Al₆AsP₂Sb₃ (Cm, no. 8); GGA-PBE; calculated energy gap: 0.38 eV
Ge₂SeS, atomically thin sheet; HSE; calculated energy gap: 1.91 eV
SnO (Pmn2₁, no. 31), atomically thin sheet, 2 layers; rev-vdW-DF2; CBM effective mass: 0.45 m₀
Ga2TeSe (P63mc); DFT-LDA (remark: doubtful); CBM effective mass: 0.08 m₀
Zr₂RuFeSe₂ (112̄0) (R3m, no. 160), 4.2 Å film; GGA-PBE (remark: doubtful); average nearest-neighbour interatomic distance: 2.382 Å; height difference between the highest and lowest nuclei in the film: 2.183 Å; shortest interatomic contact: 2.284 Å
HfZrTi₄N₆ (C2/m, no. 12); r²SCAN; length of lattice vector a: 15.93 Å; lattice constant b: 3.080 Å; c lattice constant: 5.342 Å; conventional-cell β: 109.6 deg
TiVO4 (I-4m2), (100) surface, 3.8 Å film; GGA-PBEsol; density of electronic states g(E) within roughly 0.2 eV on either side of the Fermi level: 0.586 states/eV per atom; spin polarization ratio near the Fermi energy: 79.97 %; max. atomic spin moment ms: 0.683 μ_B
MgIn₃ (100) (I4/mmm, no. 139), 9.2 Å film; r²SCAN; workfunction: 4.13 eV
WS₂ (P6₃/mmc, no. 194), atomically thin sheet, 1 layer; DFT-LDA (remark: doubtful: it includes the strain energy of another functional's geometry); enthalpy of formation: -1.00 eV per atom
Sn₂HfGeN₄ (Cm, no. 8); GGA-PBEsol; length of lattice vector a: 9.396 Å; lattice constant b: 5.806 Å; c lattice constant: 5.278 Å; conventional-cell β: 122.8 deg
SnSi₃Ge₃C (Cm, no. 8); GFN1-xTB (tight binding); calculated energy gap: 0.00 eV
BAs (P6₃/mmc, no. 194), atomically thin sheet, 3 layers; GGA-PBE; electron affinity χ: 4.75 eV
YB6 (Pm-3m); DFT-LDA; calculated energy gap: 0.00 eV
TaV (100) (Cmmm, no. 65), 9.7 Å film; GGA-PBE; E_surf: 2.36 J/m2
MoGaAs (I4mm, no. 107); PET-OMat-S (machine-learned potential); elastic stiffness constant C44: 118.5 GPa; Poisson's ratio (Hill): 0.170
Bi₃SbTe₆ (Cm, no. 8), atomically thin sheet, 3 layers; rVV10; calculated energy gap: 0.38 eV
Li₅Al₄ (C2/m, no. 12), Ge dopant on an Al site (Ge_Al) (next to 3 Al and 11 Li), 1 in 32; r²SCAN+rVV10; density of electronic states g(E) within roughly 0.4 eV on either side of the Fermi level: 0.141 states/eV per atom
Se (P3₁21, no. 152), neutral H interstitial (Hᵢ), 27-atom cell; GGA-PBEsol; maximum host-atom displacement Δr_max: 0.385 Å
diamond cubic Si, neutral Si self-interstitial (Siᵢ), 54-atom cell, from the pure elements; modified Tersoff (force field); energy of formation: 3.35 eV
polar orthorhombic ZrO₂ (100), 10.5 Å film; HSE (remark: doubtful: the cells may differ in a second way, such as a distortion that only some of them made, so their differences needn't come from the stated change); calculated energy gap: 5.10 eV; vs lab value: bulk ZrO2 (phase not stated): band gap 6.0 eV (298 K)
Y₂Sc₂InN₅ (Cm, no. 8), neutral vacancy on the Y sublattice (V_Y) (site 2 of 2), 30-atom cell, from the pure elements; SCAN (remark: doubtful: it includes the strain energy of another functional's geometry); energy of formation: 9.41 eV
beta-Sn₃N₄ (0001), 3.4 Å film; GGA-PBEsol; average nearest-neighbour interatomic distance: 2.012 Å; height difference between the highest and lowest nuclei in the film: 3.018 Å; shortest interatomic contact: 1.998 Å
CoP2 (P21/c); GGA-PBE; length of lattice vector a: 5.540 Å; lattice constant b: 5.545 Å; c lattice constant: 5.613 Å; mass per unit volume: 5.112 g/cm³; average nearest-neighbour interatomic distance: 2.212 Å; conventional-cell β: 114.4 deg; vs lab value: a = 5.55, b = 5.54, c = 5.61 Å (powder, on the paper's own axes), density 5.08 g/cm³ (monoclinic, 300 K)
MoFe₂B₄ (001) (Immm, no. 71), 12.5 Å film; GGA-PBEsol; density of electronic states g(E) within roughly 0.2 eV on either side of the Fermi level: 0.507 states/eV per atom; spin polarization ratio near the Fermi energy: -47.14 %; max. atomic spin moment ms: 1.511 μ_B
CsCl-type LuIr, neutral vacancy on the Ir sublattice (V_Ir), 32-atom cell, Ir-rich; GGA-PBEsol; energy of formation: 1.42 eV
In₃P₂As (P3m1, no. 156), Si dopant on a P site (Si_P) (site 2 of 2), 1 in 8; HSE; calculated largest energy gap near the Fermi level: 0.878 eV; calculated energy gap between occupied and unoccupied states: 0.000 eV
MoO2, (100) film, about 9 Å thick, with S for the outermost O; PW91; total magnetic moment per atom: 0.32 μB/atom
AlIn₃As₄ (P4̄3m, no. 215); PET-MAD-S 1.6 (machine-learned potential); incompressibility: 58 GPa
ilmenite-type ZnGeO₃ (112̄0) (R3̄, no. 148), 5.0 Å film; MACE-MPA-0 (machine-learned potential); E_surf: 0.95 J/m2
SnSi₃C₄ (P3m1, no. 156), neutral vacancy on the Sn sublattice (V_Sn), 32-atom cell; GGA-PBEsol (remark: doubtful: the moment doesn't fit the electron count, so bands are partly filled on this k-mesh); calculated largest energy gap near the Fermi level: 0.498 eV; calculated energy gap between occupied and unoccupied states: 0.000 eV
Cu₆Te₂SSe₃ (P3m1, no. 156); GGA-PBEsol (remark: doubtful: the cell and its end members may not have kept one structure); alloy formation enthalpy from the P3m1 parent compounds Cu₂SSe and Cu₂TeSe: 7.566 meV per atom
In₁₀AlGaTe₁₂, atomically thin sheet; rSCAN (remark: doubtful); electron affinity χ: 3.88 eV